Calculated properties

Formula & Symmetry & System & lab value & Theory & Result \\
\hline
CdGeN2 & R-3m & - & - & PET-OMAD-S (machine-learned potential) & c$_{44}$ 36.49 GPa; ν (Hill average) 0.325; polycrystalline P-wave velocity 5.882 km/s; shear sound speed (polycrystalline) 2.998 km/s; Debye temperature Θ$_D$ from the average sound velocity 450.6 K \\
rhombohedral ZnCS$_3$ & R$\bar{3}$c, no. 167 & - & - & MACE-MPA-0 (machine-learned potential) & c$_{44}$ 14.44 GPa; ν (Hill average) 0.368; polycrystalline P-wave velocity 5.066 km/s; shear sound speed (polycrystalline) 2.313 km/s; Debye temperature Θ$_D$ from the average sound velocity 298.0 K \\
rhombohedral Bi & - & - & C44 11.5 GPa (α-As type), Poisson's ratio 0.33 (α-As type), longitudinal speed of sound 2.18 km/s (bulk (plate) velocity), transverse speed of sound 1.1 km/s (293 K, isotropic solid), Debye temperature 120 K (compiled low-temperature limit) & PBEsol & c$_{44}$ 10.80 GPa; ν (Hill average) 0.334; polycrystalline P-wave velocity 2.409 km/s; shear sound speed (polycrystalline) 1.203 km/s; Debye temperature Θ$_D$ from the average sound velocity 123.5 K \\
wulfenite (MoPbO$_4$) & - & - & C44 26.4 GPa (experiment of Gabrielyan 1975), Poisson's ratio 0.35, longitudinal speed of sound 3630 m/s, transverse speed of sound 1.876 km/s (298 K, Hill average from single-crystal elastic constants, ultrasonic pulse), Debye temperature 190 K (from elastic constants) & PET-OMAD-S (machine-learned potential) & c$_{44}$ 23.86 GPa; ν (Hill average) 0.342; polycrystalline P-wave velocity 3.859 km/s; shear sound speed (polycrystalline) 1.889 km/s; Debye temperature Θ$_D$ from the average sound velocity 257.7 K \\
trigonal AlSrGeH & P3m1, no. 156 & - & - & PET-OMAD-S (machine-learned potential) & c$_{44}$ 40.20 GPa; Γ-point frequency of the computational cell's topmost phonon branch 1212 1/cm; ν (Hill average) 0.202; polycrystalline P-wave velocity 4.908 km/s; shear sound speed (polycrystalline) 3.001 km/s; Debye temperature Θ$_D$ from the average sound velocity 371.4 K \\
tetragonal TiHfGe$_2$ & P4/mmm, no. 123 & - & - & PET-OMat-S (machine-learned potential) & c$_{44}$ 12.74 GPa; ν (Hill average) 0.357 \\
tetragonal Zr$_2$VCN$_2$ & I4mm, no. 107 & - & - & MACE-MPA-0 (machine-learned potential) & c$_{44}$ 107.5 GPa; ν (Hill average) 0.260; polycrystalline P-wave velocity 7.954 km/s; shear sound speed (polycrystalline) 4.533 km/s; Debye temperature Θ$_D$ from the average sound velocity 662.0 K \\
rocksalt NaBr & Fm$\bar{3}$m, no. 225 & at 6 GPa & NaBr (Fm-3m) at ambient pressure: transverse speed of sound 1.885 km/s (298 K); NaBr (cubic, Fm-3m) at ambient pressure: C44 9.98 GPa (single crystal, 300 K), Debye temperature 225 K (single crystal); NaBr (rock salt, Fm-3m) at ambient pressure: Poisson's ratio 0.264 (295 K, Hill average of single-crystal elastic constants, ultrasonic pulse), longitudinal speed of sound 3.33 km/s (300 K, Hill average of single-crystal elastic constants, ultrasonic pulse) & PBEsol & c$_{44}$ 9.97 GPa; ν (Hill average) 0.324; polycrystalline P-wave velocity 4.307 km/s; shear sound speed (polycrystalline) 2.198 km/s; Debye temperature Θ$_D$ from the average sound velocity 263.0 K \\
rhombohedral InNaF$_2$ & R$\bar{3}$m, no. 166 & - & - & PBEsol & c$_{44}$ 19.88 GPa; ν (Hill average) 0.323; polycrystalline P-wave velocity 3.973 km/s; shear sound speed (polycrystalline) 2.030 km/s; Debye temperature Θ$_D$ from the average sound velocity 273.6 K \\
hexagonal NbTaC$_2$ & P$\bar{6}$m2, no. 187 & - & - & SevenNet-l3i5 (machine-learned potential) & c$_{44}$ 110.4 GPa; ν (Hill average) 0.296; polycrystalline P-wave velocity 6.760 km/s; shear sound speed (polycrystalline) 3.637 km/s; Debye temperature Θ$_D$ from the average sound velocity 532.2 K \\
tetragonal VTi$_2$C$_3$ & I4/mmm, no. 139 & - & - & PET-MAD-S 1.6 (machine-learned potential) & c$_{44}$ 150.6 GPa; ν (Hill average) 0.210; polycrystalline P-wave velocity 9.537 km/s; shear sound speed (polycrystalline) 5.777 km/s; Debye temperature Θ$_D$ from the average sound velocity 887.2 K \\
beta′-AgMg & - & - & C44 51.7 GPa (beta', single crystal, 77 K) & PBEsol & c$_{44}$ 55.94 GPa; ν (Hill average) 0.309; polycrystalline P-wave velocity 4.316 km/s; shear sound speed (polycrystalline) 2.270 km/s; Debye temperature Θ$_D$ from the average sound velocity 290.0 K \\
rock-salt PbTe & Fm-3m & - & C44 13.22 GPa (altaite, 298 K), Poisson's ratio 0.27 (cubic, 293 K, polycrystal average from single-crystal data), longitudinal speed of sound 2900 m/s (NaCl type), transverse speed of sound 1600 m/s (NaCl type), Debye temperature 135.2 K (rocksalt, overall value, powder X-ray diffraction) & PBEsol & c$_{44}$ 14.85 GPa; ν (Hill average) 0.248; polycrystalline P-wave velocity 3.130 km/s; shear sound speed (polycrystalline) 1.812 km/s; Debye temperature Θ$_D$ from the average sound velocity 185.9 K \\
dolomite (MgCaC$_2$O$_6$) & - & at 4 GPa & MgCaC2O6 (R-3) at ambient pressure: C44 40.5 GPa (Brillouin scattering), Debye temperature 602.5 K (single crystal, 298 K, from elastic constants, Hill average from single-crystal elastic constants, ultrasonic pulse); MgCaC2O6 (dolomite, R-3) at ambient pressure: Poisson's ratio 0.295, transverse speed of sound 3.96 km/s; MgCaC2O6 (trigonal, R-3) at ambient pressure: longitudinal speed of sound 7.372 km/s (298 K, Hill average from measured single-crystal stiffnesses, ultrasonic pulse) & PET-OMAD-S (machine-learned potential) & c$_{44}$ 44.50 GPa; ν (Hill average) 0.316; polycrystalline P-wave velocity 7.668 km/s; shear sound speed (polycrystalline) 3.974 km/s; Debye temperature Θ$_D$ from the average sound velocity 610.7 K \\
rocksalt ZrN & - & - & C44 138 GPa (rock salt), Poisson's ratio 0.25, Debye temperature 515 K (B1, calorimetric, computed per mole of metal atoms only, low-temperature specific heat) & PBEsol & c$_{44}$ 123.8 GPa; ν (Hill average) 0.253; polycrystalline P-wave velocity 8.074 km/s; shear sound speed (polycrystalline) 4.641 km/s; Debye temperature Θ$_D$ from the average sound velocity 673.8 K \\
tetragonal CuCaSe$_2$ & P4/mmm, no. 123 & - & - & SevenNet-l3i5 (machine-learned potential) & c$_{44}$ 6.94 GPa; ν (Hill average) 0.372; polycrystalline P-wave velocity 3.764 km/s; shear sound speed (polycrystalline) 1.699 km/s; Debye temperature Θ$_D$ from the average sound velocity 200.2 K \\
trigonal AlCuAg & P3m1, no. 156 & - & - & SevenNet-0 (machine-learned potential) & c$_{44}$ 23.83 GPa; ν (Hill average) 0.409; polycrystalline P-wave velocity 4.302 km/s; shear sound speed (polycrystalline) 1.687 km/s; Debye temperature Θ$_D$ from the average sound velocity 229.8 K \\
SrMgGe & P-6m2 & - & - & PET-OMat-S (machine-learned potential) & c$_{44}$ 17.12 GPa; ν (Hill average) 0.262; polycrystalline P-wave velocity 3.947 km/s; shear sound speed (polycrystalline) 2.240 km/s; Debye temperature Θ$_D$ from the average sound velocity 242.7 K \\
fcc ScH$_2$ & - & - & - & PBEsol & c$_{44}$ 81.79 GPa; ν (Hill average) 0.235; polycrystalline P-wave velocity 8.055 km/s; shear sound speed (polycrystalline) 4.741 km/s; Debye temperature Θ$_D$ from the average sound velocity 757.5 K \\
rhombohedral TaSiC$_2$ & R3m, no. 160 & - & - & PET-OMat-S (machine-learned potential) & c$_{44}$ 54.26 GPa; ν (Hill average) 0.301; polycrystalline P-wave velocity 6.312 km/s; shear sound speed (polycrystalline) 3.368 km/s; Debye temperature Θ$_D$ from the average sound velocity 483.9 K \\
cubic LiLu & Pm$\bar{3}$m, no. 221 & lattice parameters set to LuAu values & - & r2SCAN & c$_{44}$ 35.46 GPa; unscreened plasma energy averaged over polarisation directions 4.210 eV; direction-averaged ρλ 12.61 10⁻¹⁶ Ω m²; ν (Hill average) 0.268; polycrystalline P-wave velocity 3.446 km/s \\
B1 RbI & - & - & C44 2.9 GPa (rock-salt, single crystal, 300 K), Poisson's ratio 0.303 (isotropic average of measured elastic constants), longitudinal speed of sound 2.245 km/s (298 K), transverse speed of sound 1.179 km/s (NaCl structure, polycrystal, derived from elastic constants and density, VRH average), Debye temperature 103 K (from elastic constants) & PBEsol & c$_{44}$ 2.79 GPa; ν (Hill average) 0.294; polycrystalline P-wave velocity 2.236 km/s; shear sound speed (polycrystalline) 1.208 km/s; Debye temperature Θ$_D$ from the average sound velocity 110.0 K \\
Li & Im-3m & - & C44 8.78 GPa (bcc, single crystal, 298 K), plasma energy 6.4 eV (Drude fit to optical data), Poisson's ratio 0.36 (bcc, 298 K) & r2SCAN & c$_{44}$ 10.71 GPa; unscreened plasma energy averaged over polarisation directions 6.959 eV; direction-averaged ρλ 9.673 10⁻¹⁶ Ω m²; ν (Hill average) 0.353 \\
rhombohedral LiAsCl$_6$ & R$\bar{3}$, no. 148 & - & - & PET-MAD-S 1.6+D3(BJ) (machine-learned potential) & c$_{44}$ 11.31 GPa; ν (Hill average) 0.246; polycrystalline P-wave velocity 3.795 km/s; shear sound speed (polycrystalline) 2.201 km/s; Debye temperature Θ$_D$ from the average sound velocity 260.8 K \\